Formula	Space group	Case	Method	Remark	Valence band maximum below the vacuum level [eV]	lab value
CaMg$_{2}$Bi$_{2}$(11$\bar{2}$0) surface	P$\bar{3}$m1, #164	4.7 Å thick film	GGA-PBEsol	-	4.54	-
ordered Sc$_{0.25}$In$_{0.25}$Al$_{0.5}$N(11$\bar{2}$0) surface	P3m1, #156	8.3 Å thick film	B3LYP	-	5.53	-
KSnAs(10$\bar{1}$0) surface	P6$_{3}$mc, #186	3.6 Å thick film	GGA-PBEsol	-	4.32	-
Bi3SbTe6	Pm	sheet, 2 layers	LDA	-	5.28	-
HfSSe	P3m1	sheet, 1 layer	revPBE	doubtful	5.85	-
HgGeBr$_{3}$Cl$_{3}$	-	two-dimensional crystal	PBE+D3	doubtful	6.94	-
Cs$_{4}$RhCuC$_{4}$(11$\bar{2}$0) surface	P$\bar{3}$m1, #164	11.2 Å thick film	GGA-PBEsol	-	2.10	-
ordered Mg$_{0.5}$Cd$_{0.5}$Se(11$\bar{2}$0) surface	R3m, #160	6.5 Å thick film	PBE+D3(BJ)	-	5.84	-
YScInN3	I4mm	(110) surface, 4.7 Å film	LDA	-	3.94	-
GeSb2Te4	-	sheet	GGA-PBE	doubtful	4.51	-
zinc orthogermanate (Zn$_{2}$GeO$_{4}$)	I$\bar{4}$2d, #122	(110) surface plane, 10.1 Å thick film	GGA-PBEsol	-	7.85	-
zinc blende aluminium nitride(110) surface	-	9.3 Å thick film	r²SCAN	-	5.90	AlN (P63mc): ionisation energy = 9.5 eV (air-exposed epitaxial film, unchanged after sputter and anneal, synchrotron ARUPS)
GaAl2As3	-	(010) film, about 12 Å thick ({110} on the underlying cubic axes), with P for the outermost As	PW91	-	5.31	-
Al$_{2}$GaP$_{2}$As(11$\bar{2}$0) surface	P3m1, #156	5.9 Å thick film	HSE06@PBE	-	5.91	-
In$_{2}$GaPAs$_{2}$(100) surface	Imm2, #44	6.3 Å thick film	PW91	-	5.05	-
MgScAlO$_{4}$(11$\bar{2}$0) surface	R3m, #160	8.2 Å thick film	r²SCAN	-	5.88	-
GaAlO3	R-3	(11-20) surface, 9.9 Å film	PBE+D3(BJ)	-	7.17	-
sodium orthothiostannate (Na$_{4}$SnS$_{4}$)	P$\bar{4}$2$_{1}$c, #114	(001) surface plane, 10.4 Å thick film	GGA-PBE	-	5.64	-
rutile germanium(IV) oxide(100) surface	-	8.9 Å thick film	GGA-PBEsol	-	8.40	-
zinc antimonate (ZnSb$_{2}$O$_{6}$)	P4$_{2}$/mnm, #136	(001) surface plane, 18.7 Å thick film	PBE+D3	-	7.13	-
MoPBr	-	two-dimensional crystal	GGA-PBE	doubtful	3.47	-
divanadium pentoxide (V$_{2}$O$_{5}$)	-	(010) surface slab, ≈12 Å thick, O → Se substitution at the outermost O sites	r2SCAN+rVV10	-	6.41	-
ordered Sc$_{0.8}$In$_{0.2}$N(001) surface	I4/m, #87	4.5 Å thick film	r2SCAN+rVV10	-	4.04	-
Be$_{3}$ZnSTeSe$_{2}$(010) surface	Cm, #8	15.2 Å thick film	GGA-PBE	-	5.67	-
elemental silicon (Si)	-	(001) surface plane, 12.3 Å thick hydrogen-passivated film	LDA	-	5.06	-
BiSbSeTe$_{2}$	P2$_{1}$/m, #11	two-dimensional crystal, 2 monolayers	r2SCAN+D3(BJ)	-	5.13	-
hafnium germanate (HfGeO$_{4}$)	Cmmm, #65	(100) surface plane, 6.5 Å thick film	r²SCAN	-	8.44	-
Mg$_{2}$PBr(11$\bar{2}$0) surface	R3m, #160	16.9 Å thick film	PBE+D3(BJ)	-	5.04	-
rhombohedral diantimony triselenide	R$\bar{3}$m, #166	two-dimensional crystal, 3 monolayers	PBE+D3(BJ)	-	5.07	Sb2Se3 (orthorhombic, Pbnm setting, Pnma): ionisation energy = 5.13 eV ((100) face, XPS valence band edge and secondary electron cut-off)
w-boron nitride(10$\bar{1}$0) surface	-	4.4 Å thick film	HSEsol	-	6.56	-
Na$_{4}$AgCl$_{5}$(100) surface	Immm, #71	8.0 Å thick film	GGA-PBE	-	5.63	-
PbSnSSe	R3m	(11-20) surface, 6.3 Å film	rVV10	-	4.38	-